First-principles data

optB88-vdW run on Fe5Ir (space group P4/mmm) finished: theoretical energy band gap = 0.00 eV
DFT (PBEsol) run on AgCu8 (space group R-3) finished: incompressibility = 160 GPa
HSE06 hybrid DFT run on orthorhombic IrSn4(010) surface (space group Ccce, orthorhombic), 17.2 Å thick (remark: doubtful) finished: electronic density of states near the Fermi level (within about 0.2 eV) = 0.256 states/eV per atom
HSE03 run on CaAg2ZnF8 (space group C2/m), (010) surface, 10.3 Å film finished: electronic density of states near the Fermi level (within about 0.2 eV) = 0.374 states/eV per atom
HSE06 hybrid DFT run on tetragonal Hf4CuZn3(110) surface (space group P4/mmm, tetragonal), 11.4 Å thick finished: theoretical energy band gap = 0.00 eV
r2SCAN meta-GGA run on tetragonal Ta2Nb2CrN5(110) surface (space group I4mm, tetragonal), 8.6 Å thick (remark: not the ground state) finished: E_vac − E_F = 3.03 eV
r2SCAN meta-GGA run on monoclinic ordered Ge0.5625Si0.4375 (space group Cm, monoclinic), neutral Si monovacancy (V(Si)) (site 1 of 7), simulation box of 48 atoms finished: average outward movement of the atoms coordinating the defect site = -0.187 Å, max. displacement of host atoms = 0.211 Å
PET-OMAD-S (machine-learned potential) run on rhombohedral In5N2As2Sb (space group R3m, rhombohedral) finished: incompressibility = 64 GPa
DFT (PBEsol) run on orthorhombic LuSc5Hf2N8 (space group Immm, orthorhombic) finished: E_form = -2.12 eV atom⁻¹
DFT (PBEsol) run on monoclinic Ni7Cu3 (space group C2/m, monoclinic) finished: longitudinal wave velocity of the polycrystalline aggregate = 5.913 km s⁻¹, polycrystalline shear wave velocity = 3.060 km s⁻¹, Debye temperature derived from elastic moduli = 464.0 K
r2SCAN meta-GGA run on orthorhombic Hf2Ir5Pt (space group Pbam, orthorhombic), neutral Ir monovacancy (V(Ir)) (site 3 of 3), simulation box of 32 atoms finished: average outward movement of the atoms coordinating the defect site = -0.021 Å, max. displacement of host atoms = 0.092 Å
HSE06 hybrid DFT run on tetragonal ScOF (space group P41212, tetragonal) finished: a = 4.884 Å, cell parameter along the c axis = 6.370 Å
DFT-LDA run on InGa3 (space group I4/mmm), (100) surface, 10.2 Å film finished: E_vac − E_F = 4.35 eV
optB88-vdW run on monoclinic CsHgFCl2(010) surface (space group P21/m, monoclinic), 11.2 Å thick finished: CBM depth below vacuum = 3.72 eV
r2SCAN+rVV10 run on BaMnPF (space group P4/nmm) finished: atomic volume = 21.0 Å3/atom [lab value: volume = 20.75 Å³/atom (293 K, diffraction)]
DFT (PBEsol) run on tetragonal CaAu4Al8 (space group I4/mmm, tetragonal) finished: E_form = -0.35 eV atom⁻¹
r2SCAN meta-GGA run on beta1-Cu3Al (space group Fm-3m), Pb substituting for Al, 1 in 8 finished: a = 5.842 Å, mean distance between the dopant and its 8 nearest neighbours = 2.644 Å, relative change in volume per atom = 3.139 %
evGW0@r2SCAN run on tetragonal CaTiO3 finished: theoretical energy band gap = 4.34 eV [lab value: CaTiO3 (Pnma): band gap = 3.4 eV (single crystal)]
SCAN+rVV10 run on tetragonal Ba4Ga(101) surface (space group I4/m, tetragonal), 11.6 Å thick finished: E_vac − E_F = 2.37 eV
r2SCAN meta-GGA run on triclinic ordered Sn0.8Ge0.2S0.9Se0.1 (space group P1, triclinic), neutral S-on-Sn antisite (S(Sn)) (site 5 of 8), 40-atom supercell, referenced to the pure elements (remark: doubtful: it includes the strain energy of another functional's geometry) finished: ΔE_f = 1.57 eV
HSE06 hybrid DFT run on monoclinic SrPtPd2As (space group C2/m, monoclinic), substitutional La impurity at the Sr site (La(Sr)), 1 out of 6 (remark: doubtful: it includes the strain energy of another functional's geometry) finished: substitutional energy = -1.22 eV
DFT (PBEsol) run on tetragonal NbV4Pt5(101) surface (space group P4/mmm, tetragonal), 10.7 Å thick finished: E_vac − E_F = 4.58 eV
HSE06 hybrid DFT run on body-centered cubic V, substitutional Zn dopant (Zn(V)), 1 out of 32 finished: electronic density of states near the Fermi level (within about 0.4 eV) = 1.077 states/eV per atom
DFT-LDA run on trigonal TiSn3NbS10 (space group P3m1, trigonal), neutral Sn monovacancy (V(Sn)) (site 1 of 3), 45-atom supercell, referenced to the pure elements (remark: doubtful: it includes the strain energy of another functional's geometry) finished: ΔE_f = 5.78 eV